With PET-MAD-S 1.6 (machine-learned potential), we obtain for hexagonal SrAgBi (P63mc, No. 186) a bulk modulus of 30 GPa. With PET-OMat-S (machine-learned potential), we obtain for monoclinic Ni2GaSnAl (P2/c, No. 13) (2 + 2 superlattice) a bulk modulus of 113 GPa. Calculations on Fe2Pt3Co (P4/mmm) with EAM (force field) yield a bulk modulus of 220 GPa. With MACE-MPA-0 (machine-learned potential), we obtain for orthorhombic Pd4Ag2ZnHg (Pmmm, No. 47) (3 + 3 superlattice) a bulk modulus of 116 GPa. Calculations on orthorhombic TaTiSi4 (F222, No. 22) (1 + 1 superlattice) with PET-OMat-S (machine-learned potential) yield a bulk modulus of 160 GPa. Calculations on tetragonal Ru2CuAl2 (I4mm, No. 107) with PET-OMat-S (machine-learned potential) yield a bulk modulus of 176 GPa. With PET-OMat-S (machine-learned potential), we obtain for tetragonal Cr4Ga (I4/m, No. 87) a bulk modulus of 196 GPa. Calculations on tetragonal SiGeS4 (I-4, No. 82) (1 + 1 superlattice) with optB88-vdW (remark: doubtful: it relaxed to a cell whose proportions differ from the given one's by over 8%) yield a bulk modulus of 30 GPa. Calculations on Y2MoO2 (I4/mmm) with SevenNet-0 (machine-learned potential) yield a bulk modulus of 64 GPa. As measured, ZnO (Fm-3m) has a bulk modulus of 194 GPa (powder, 300 K, high-pressure X-ray diffraction). With PBEsol+D3(BJ), we obtain for rock-salt ZnO (Fm-3m, No. 225) a bulk modulus of 200 GPa. Calculations on monoclinic HfZrInN (P2/c, No. 13) (2 + 2 superlattice) with MACE-MPA-0 (machine-learned potential) yield a bulk modulus of 136 GPa. Calculations on W2SiGe3 (Amm2) with PET-MAD-S 1.6 (machine-learned potential) yield a bulk modulus of 182 GPa. Calculations on ScRh2NiC (P4/mmm) with SevenNet-0 (machine-learned potential) yield a bulk modulus of 198 GPa. With HSEsol, we obtain for KBaSb (P63/mmc) a bulk modulus of 26 GPa. With SevenNet-0 (machine-learned potential), we obtain for orthorhombic La2Pd2Ga4SiGe (Pmn21, No. 31) (2 + 2 superlattice) a bulk modulus of 87 GPa. With SevenNet-0 (machine-learned potential), we obtain for monoclinic ZrTi2NiSi4 (Pm, No. 6) a bulk modulus of 124 GPa. With PET-OMat-S+D3(BJ) (machine-learned potential), we obtain for trigonal Bi2Se2ICl (P3m1, No. 156) (2 + 2 superlattice) a bulk modulus of 23 GPa. In experiments on ZnS (P63mc), the bulk modulus is 76 GPa (single crystal). With WC, we obtain for wurtzite ZnS (P63mc) a bulk modulus of 73 GPa. Calculations on triclinic Co2V2Se3S3 (P-1, No. 2) (2 + 2 superlattice) with MACE-MPA-0 (machine-learned potential) yield a bulk modulus of 67 GPa. With SevenNet-0+D3(BJ) (machine-learned potential), we obtain for triclinic Sr2Ag2Bi2Se3S3 (P-1, No. 2) (2 + 2 superlattice) a bulk modulus of 45 GPa. Calculations on orthorhombic NbVCrAl (Ama2, No. 40) with SevenNet-0 (machine-learned potential) yield a bulk modulus of 180 GPa. Calculations on tetragonal FePdNi2 (P4/mmm, No. 123) with MACE-MPA-0 (machine-learned potential) yield a bulk modulus of 186 GPa. Calculations on orthorhombic CaIrPtSiGe (Pmm2, No. 25) (1 + 1 superlattice) with SevenNet-0 (machine-learned potential) yield a bulk modulus of 127 GPa. In experiments on TiCr2 (C14, P63/mmc), the bulk modulus is 159 GPa. With DFT-PBEsol, we obtain for α-TiCr2 a bulk modulus of 215 GPa. With PET-OMat-S (machine-learned potential), we obtain for tetragonal FeMoCoPt (P4/nmm, No. 129) (1 + 1 superlattice) a bulk modulus of 190 GPa. Calculations on trigonal VCrSnC (P-3m1, No. 164) with PET-OMat-S (machine-learned potential) yield a bulk modulus of 122 GPa. With MACE-MPA-0 (machine-learned potential), we obtain for cubic MoMnFeGa (F-43m, No. 216) a bulk modulus of 197 GPa. With DFT (LDA), we obtain for tetragonal Mn2Co4SiGe (P4/mmm, No. 123) (1 + 1 superlattice) a bulk modulus of 255 GPa. With MACE-MPA-0 (machine-learned potential), we obtain for tetragonal HfTiPd2Ni2Al2 (P-4m2, No. 115) (1 + 1 superlattice) a bulk modulus of 146 GPa. Calculations on trigonal GdLuO3 (P-3m1, No. 164) (2 + 2 superlattice) with MACE-MPA-0 (machine-learned potential) yield a bulk modulus of 155 GPa. Calculations on monoclinic HfZrCdC (C2/m, No. 12) (2 + 2 superlattice) with PET-OMat-S (machine-learned potential) yield a bulk modulus of 112 GPa. With DFT-r2SCAN, we obtain for hexagonal Al2SbAs (P-6m2, No. 187) (1 + 1 superlattice) a bulk modulus of 77 GPa.